Calculated properties

GeB (space group Iba2) by optB88-vdW → DOS within ~0.2 eV of EF 0.129 states/eV per atom
silicon dioxide (space group Ibam, No. 72), -1.2% equibiaxial strain in (010) by DFT (PBEsol) (remark: without LO-TO splitting) → highest optical phonon frequency at Γ 1204 1/cm [measured: unstrained SiO2 (P42/mnm): highest zone-centre phonon = 966.2 cm⁻¹ (Raman)]
W₃RuN₄ (space group P3m1, No. 156) by DFT (PBEsol) → formation energy per atom -0.08 eV per atom
Ni₅Pt₃Al₂ (space group Pm, No. 6) by EAM (force field) → mean atomic volume 12.8 A^3/atom
HgZn4Se4Te (space group Imm2) by DSH → theoretical bandgap 1.72 eV
Zn₃ScS₄ (space group Cmmm, No. 65) by N12 → mean atomic volume 16.4 A^3/atom
ordered In₀.₂Ga₀.₈P₀.₆As₀.₄ (space group Imm2, No. 44) by DFT (r2SCAN) → conduction-band effective mass 0.09 mₑ
SrNiF₆ (space group R-3m, No. 166) by DFT (r2SCAN) (remark: without LO-TO splitting) → highest optical phonon frequency at Γ 637 1/cm